Calculated properties

Calculations on Zn4Hg3Se3Te4 [R3m] with PET-OMAD-S (machine-learned potential) yield a compression modulus of 48 GPa. With rMS-RPBEl, we obtain for Sr4Al5Ga [Amm2] a theoretical bandgap energy of 0.0 eV. Calculations on Hf2FeIr3 [Cmmm] (+1.5% uniaxial deformation along [001]) with LDA yield a net magnetic moment μ of 0.3 Bohr magnetons per atom. Calculations on TiCo3B2 [P6/mmm] with RPA@PBEsol (remark: doubtful: it includes the strain energy of another functional's geometry) yield a formation enthalpy of -0.4 eV atom⁻¹. With r²SCAN, we obtain for PbHg3S2Se2 [Pmm2] (Amm2 configuration) a theoretical bandgap energy of 0.7 eV. Calculations on LaSb2 [P4/nmm] with HSE yield an electronic density of states near the Fermi level (within about 0.4 eV) of 0.587 states/eV per atom. With r²SCAN+rVV10, we obtain for As2Sb2Te3 [R-3m] (remark: doubtful) an electronic density of states near the Fermi level (within about 0.2 eV) of 0.122 states/eV per atom. Calculations on Ti2BiSb3 [Fmm2] (+1% biaxial strain in the (001) plane, other dimensions held) with vdW-DF yield an electronic density of states near the Fermi level (within about 0.2 eV) of 0.441 states/eV per atom, an E(ε) − E(0) of 2.433 meV atom⁻¹ and a mean biaxial stress (tension positive) of 1.514 GPa. With rev-vdW-DF2, we obtain for GaCl3 [P2_1/c] (under 8 GPa pressure) an electron effective mass m* of 0.62 m_0. Calculations on NaCrO2 [C2/m] (at the lattice parameters of InCrO2) with r²SCAN yield a net magnetic moment μ of 0.0 Bohr magnetons per atom. With r²SCAN, we obtain for YB6 [Pm-3m] (-1% biaxial strain in the (110) plane) an electronic density of states near the Fermi level (within about 0.2 eV) of 0.117 states/eV per atom, an E(ε) − E(0) of 2.046 meV atom⁻¹ and a mean biaxial stress (tension positive) of -3.279 GPa. Calculations on CaPdSi2Ge [I4mm] (at the lattice parameters of CaPdGa2Ge) with r²SCAN yield an avg. NN distance rNN of 2.627 Å and an average of the 8 shortest interatomic distances from the Si site of 2.719 Å. Calculations on A15 Nb3Ge [Pm-3n] (-1.5% (111) biaxial strain) with GGA-PBEsol (remark: doubtful: the cells may differ in a second way, such as a distortion that only some of them made, so their differences needn't come from the stated change) yield an electronic density of states near the Fermi level (within about 0.2 eV) of 1.262 states/eV per atom, an E(ε) − E(0) of 4.761 meV atom⁻¹ and a mean biaxial stress (tension positive) of -3.920 GPa. Calculations on Fe2Pd5Ni2Si [P4/mmm] with PBEsol+SOC yield a net magnetic moment μ of 0.8 Bohr magnetons per atom. With MS-PBEl, we obtain for ZrPt2Se6 [P-31m] (remark: doubtful) a hole effective mass mh* harmonically averaged over directions of 0.604 m_0. With GW (G0W0 from PBE), we obtain for Bi2Se2Te [R3m] (+3% (0001) biaxial strain) a theoretical bandgap energy of 0.4 eV. Experimentally, unstrained Bi2Se2Te (alloy, R-3m) has a band gap of 0.25 eV (ARPES at 10-80 K).